Calculated properties

PBE0 gives orthorhombic thallium tetrathiophosphate (Pnma) an atomic volume of 28.9 Å³ per atom. In the lab, it shows a volume of 26.53 Å³/atom (diffraction).
vdW-DF2 predicts that Ba2ZrS4 (I4/mmm) has an atomic volume of 29.8 Å³ per atom.
PBE0 gives orthorhombic Cs2HgSe2 (Pbam) an atomic volume of 42.7 Å³ per atom. In the lab, Cs2HgSe2 (Pbam) shows a volume of 39.83 Å³/atom (100 K, diffraction).
r²SCAN predicts that orthorhombic CsGdZnTe3 (Cmcm) has an atomic volume of 37.4 Å³ per atom. In the lab, CsGdZnTe3 (Cmcm) shows a volume of 35.98 Å³/atom (153 K, diffraction).
HSEsol predicts that monoclinic cerium(III) phosphate (P21/c) has an atomic volume of 12.3 Å³ per atom. Experimentally, CePO4 (P21/c) has a volume of 12.37 Å³/atom (diffraction).
revTPSS predicts that cubic YAg (Pm-3m) has an atomic volume of 23.4 Å³ per atom. Experimentally, YAg (Pm-3m) has a volume of 23.70 Å³/atom (diffraction).
GGA-PBE predicts that cubic NdPt2 (Fd-3m) has an atomic volume of 19.8 Å³ per atom. Experiment gives it a volume of 18.98 Å³/atom (diffraction).
vdW-DF3-opt2 gives rhombohedral sodium indate (R-3m) an atomic volume of 12.5 Å³ per atom.
vdW-DF3-opt2 predicts that Pb4FeSb6S14 (P21/c) has an atomic volume of 23.3 Å³ per atom. Experiment gives it a volume of 24.27 Å³/atom (296 K, diffraction).
vdW-DF-cx gives FeBr2 (P-3m1) an atomic volume of 23.8 Å³ per atom. Experiment gives FeBr2 (P-3m1) a volume of 25.63 Å³/atom (293 K, diffraction).
GGA-PBEsol gives filled skutterudite PrFe4P12 an atomic volume of 13.6 Å³ per atom. When it is measured, the volume is 14.03 Å³/atom (diffraction).
rev-vdW-DF2 gives beta-PbO2 (P42/mnm) an atomic volume of 14.6 Å³ per atom. In experiments on it, the volume is 13.88 Å³/atom (diffraction).